r2SCAN predicts that tetragonal BaGa4 (space group No. 139) (remark: metallic, and in good metals electrons carry most of the heat) has an electronic thermal conductivity from the Wiedemann–Franz law at room temperature of 34 W/m-K, a Pugh's ratio B/G of 1.46, a longitudinal acoustic velocity of 4.09 km s⁻¹, a speed of sound (transverse waves) of 2.45 km s⁻¹, a mean acoustic wave velocity of 2.71 km s⁻¹, a Debye temperature (Θ_D) of 286 K and a minimum lattice contribution to the thermal conductivity of 0.63 W/m-K.
r2SCAN gives cubic CuRh2Se4 (space group No. 227) (remark: metallic, and in good metals electrons carry most of the heat) an electronic thermal conductivity from the Wiedemann–Franz law at room temperature of 3.4 W/m-K, a Pugh's ratio B/G of 4.01, a longitudinal acoustic velocity of 4.34 km s⁻¹, a speed of sound (transverse waves) of 1.88 km s⁻¹, a mean acoustic wave velocity of 2.12 km s⁻¹, a Debye temperature (Θ_D) of 235 K and a minimum lattice contribution to the thermal conductivity of 0.62 W/m-K. In the lab, CuRh2Se4 (Fd-3m) shows a Debye temperature of 202 K (cubic spinel, ceramic, calorimetric, low-temperature specific heat).
r2SCAN predicts that tetragonal LaRuGa5 (space group No. 123) (remark: metallic, and in good metals electrons carry most of the heat) has an electronic thermal conductivity from the Wiedemann–Franz law at room temperature of 26 W/m-K, a Pugh's ratio B/G of 1.61, a longitudinal acoustic velocity of 4.73 km s⁻¹, a speed of sound (transverse waves) of 2.76 km s⁻¹, a mean acoustic wave velocity of 3.06 km s⁻¹, a Debye temperature (Θ_D) of 338 K and a minimum lattice contribution to the thermal conductivity of 0.79 W/m-K.
r2SCAN predicts that tetragonal Hf2Pd (space group No. 139) (remark: metallic, and in good metals electrons carry most of the heat) has an electronic thermal conductivity from the Wiedemann–Franz law at room temperature of 43 W/m-K, a Pugh's ratio B/G of 2.50, a longitudinal acoustic velocity of 4.07 km s⁻¹, a speed of sound (transverse waves) of 2.08 km s⁻¹, a mean acoustic wave velocity of 2.33 km s⁻¹, a Debye temperature (Θ_D) of 258 K and a minimum lattice contribution to the thermal conductivity of 0.64 W/m-K.